First-principles data

barium stannate in P2_1/c / r2SCAN meta-GGA / calculated least direct gap with spin-orbit coupling: 3.12 eV [experimental value: BaSnO3 (cubic perovskite, Pm-3m): smallest direct gap = 3.57 eV (single crystal, 300 K, STEM-EELS)]
VO2Te in C2/m / HSE06 hybrid DFT / sizes of the largest moments within atomic spheres (V): 0.89 μB